DFT results

According to HSE12, a (10-10) slab of Y6MnSn2 (about 14 Å thick (on the ordered crystal's own axes)) has a WF of 3.06 eV.
At the r²SCAN level, a neutral Pd-on-Bi antisite in Bi2Pd (space group Pa-3) (24-atom cell) shows a mean radial displacement of the defect's first coordination shell (positive outward) of -0.215 Å and a largest atomic shift in the host crystal of 0.931 Å.
According to HISS, a neutral Hf_{Zr} center (next to 6 Se) in ordered Hf0.5Zr0.5Se1.5Te0.5 (space group C2/m) (36-atom cell) has a calculated max. energy gap near EF of 0.675 eV and a calculated HOMO-LUMO gap of 0.675 eV.
According to HSE03, the (100) surface of Ti4NbN4 (space group I4/m) (10.0 Å film) has a N(E) within ~0.2 eV of EF of 0.397 states/eV per atom.
At the GGA-PBEsol level, the (100) surface of HfTiZnGa (space group I-4m2) (4.1 Å film) shows a WF of 3.85 eV.
At the r²SCAN level, the (100) surface of Ag2Te2Se (space group C2/m) (13.8 Å film) shows a WF of 5.14 eV.
According to BEEF-vdW, a Hf_{V} center (site 3 of 5) in V11Ru (space group C2/m) (1 in 22) (remark: doubtful: it includes the strain energy of another functional's geometry) has an energy of substitution of 0.93 eV.
At the HSE level, MgZn3Cd2S2Se4 (space group Cm) shows an average volume per atom of 24.3 Å^3/atom.
At the PET-OMat-S (machine-learned potential) level, CsK2I2Br (space group Cmmm) shows a heat of formation of -1.67 eV atom⁻¹.
At the GGA-PBEsol level, Li6Zn5Sn (space group Immm) shows a N(E) within ~0.4 eV of EF of 0.264 states/eV per atom, a Hill shear modulus of 27.84 GPa, an E_VRH of 67.54 GPa, a Voigt-Reuss-Hill Poisson ratio ν_VRH of 0.213, an isotropic aggregate VP of 4.103 km/s and a polycrystalline shear wave velocity of 2.478 km/s.
At the GGA-PBEsol level, FrCuO (space group Cmcm) shows an incompressibility of 22 GPa.
According to r2SCAN+D3(BJ)-ATM, a Ba_{Ca} center in CaWO4 (calcium tungstate) (space group C2/c) (1 in 4) has a calculated max. energy gap near EF of 4.721 eV and a calculated HOMO-LUMO gap of 4.721 eV.
According to PET-MAD-S 1.6 (machine-learned potential), ordered Hf0.5Zr0.25Ti0.25N (space group R-3m) has an incompressibility of 223 GPa.
According to rVV10, Br substituting for S (site 2 of 2) in Hf3TiS4Se4 (space group P-3m1) (1 in 12) has a N(E) within ~0.4 eV of EF of 0.284 states/eV per atom.
According to HSE, HfO2 (hafnium oxide) (space group C2/m) has a shortest interatomic distance of 2.027 Å.
At the vdW-DF3-opt2 level, a (110) slab of ZrRhCuIn (about 9 Å thick) shows a N(E) within ~0.2 eV of EF of 0.718 states/eV per atom.
At the HSE level, ZrPdAl5 (space group P4/mmm) shows a N(E) within ~0.4 eV of EF of 0.317 states/eV per atom.
At the rVV10 level, CaHfBr6 (space group Pmma) shows an average volume per atom of 27.6 Å^3/atom.
According to HSE03, LaSi (lanthanum monosilicide) (space group P21/m) has a calculated band gap of 0.00 eV. When LaSi (Pnma) is measured, the band gap is 0 eV (a metal, no gap).
According to HSE, a NbNi2(001) slab (space group I4/mmm) (3.9 Å film) has a N(E) within ~0.2 eV of EF of 0.894 states/eV per atom.
At the PET-OMat-S (machine-learned potential) level, Ag6Au (space group Fmmm) shows an average volume per atom of 17.8 Å^3/atom.
According to r²SCAN, a 2H-silver aluminate(10-10) slab (12.5 Å film) has an E_surf of 1.04 J/m2.
At the TM level, PtPd2Au (space group C2/m) shows a N(E) within ~0.4 eV of EF of 1.270 states/eV per atom.
At the rVV10 level, an ultrathin sheet of ordered PtS0.5Se1.5 (space group Cm) (2 layers) (remark: doubtful) shows an E_vac − E_CBM of 5.13 eV.
According to SevenNet-0+D3(BJ) (machine-learned potential), Ba5Pb3O8 (space group I4mm) has a heat of formation of -2.04 eV atom⁻¹.
According to Hartree-Fock+SOC, a Si_{Ge} center (site 1 of 2) in CuGe2As3 (space group Cc) (1 in 12) (remark: doubtful: the cell isn't fully relaxed) has a calculated max. energy gap near EF of 5.304 eV and a calculated HOMO-LUMO gap of 5.304 eV.
According to r²SCAN, a neutral V_{Sc} center in Sc2GeTe (space group R-3m) (28-atom cell) has a N(E) within ~0.4 eV of EF of 0.329 states/eV per atom.
At the HISS level, a neutral V_{Se} center in Sr3SeTe2 (space group P-3m1) (24-atom cell) shows a calculated max. energy gap near EF of 1.761 eV and a calculated HOMO-LUMO gap of 0.738 eV.
At the r2SCAN+SOC level, the (001) surface of Pd4Te (space group P-421c) (11.5 Å film) shows a calculated band gap of 0.00 eV.
At the HISS level, the (001) surface of Pt2Cu3 (space group P42/m) (7.6 Å film) shows a calculated band gap of 0.00 eV.
According to AM05+U, a Cu_{Ga} center (site 2 of 2) in CaGa4O7 (space group C2/c) (1 in 8) has a total spin magnetic moment of the cell of 2 μ_B and a maximum site-projected spin moment of 0.897 μ_B.
At the GFN1-xTB (tight binding) level, ordered In0.125Ga0.875P0.625As0.375 (space group Cm) shows a Hill shear modulus of 34.76 GPa, an E_VRH of 88.71 GPa, a Voigt-Reuss-Hill Poisson ratio ν_VRH of 0.276 and a Vickers hardness predicted by an empirical model of 5.248 GPa.